| formula | space group | system | experimental value | functional | mean atomic volume [Å³/atom] |
|---|---|---|---|---|---|
| Na2PtO2 | Immm | +0.5% uniaxial strain along [001] | unstrained Na2PtO2 (Immm): volume 13.71 Å³/atom (diffraction) | r²SCAN | 13.6 |
| CoPt | No. 221 | - | CoPt (P4/mmm): volume 13.34 Å³/atom (diffraction) | revPBE | 14.0 |
| Na4Cl3Br | No. 139 | (100)-plane biaxial strain: -0.75% | - | PBE | 23.8 |
| TaW4 | No. 12 | (001)-plane biaxial strain: +2.4% | - | PBEsol | 16.5 |
| MnFe2Co2Ni7 | No. 115 | - | - | PBEsol | 10.7 |
| SnSiGe2 | No. 8 | - | - | LDA | 24.0 |
| Mn5FeSn2 | No. 38 | (010)-plane biaxial strain: -1.2% | - | PBE | 13.6 |
| PbGeCS | No. 156 | (0001)-plane biaxial strain: -0.5% | - | PBE+D3(BJ) | 19.9 |
| Hf6C5 | No. 12 | (001)-plane biaxial strain: +0.8% | - | PBEsol | 13.6 |
| GaAl4N5 | No. 160 | - | - | LDA | 10.4 |
| Ge2SSe3 | No. 5 | (100)-plane biaxial strain: +1% | - | PBE | 28.9 |
| t-HfO2 | - | - | HfO2 (P21/c): volume 11.53 Å³/atom (diffraction) | PBE | 11.3 |
| PtNi3Zn4 | R3 | - | - | PBE | 13.2 |
| ZrTi6N7 | No. 12 | - | - | PET-OMAD-S (machine-learned potential) | 9.7 |
| NbMoSe2S2 | P-6m2 | - | - | LDA | 18.8 |
| ZrMoCN | No. 156 | - | - | r²SCAN | 11.7 |